Formula; Symmetry; Case; Method; Result; measured
tantalum molybdenum carbide (TaMo2C3); P-6m2; uniaxially strained by +1.6% along [0001]; r²SCAN; N(E) within ~0.4 eV of EF 0.383 states/eV per atom; -
aluminum phosphide (AlP); -; 2D slab; HSE; computed lowest direct band-gap energy E_dir 3.438 eV; -
MnFePdNi5 intermetallic; Immm; -; GGA-PBEsol; volume per atom 11.4 Å³/atom; -
rock-salt GeSe; Fm-3m; -; DFT-LDA; B0 70 GPa; GeSe (Pnma): bulk modulus 37.9 GPa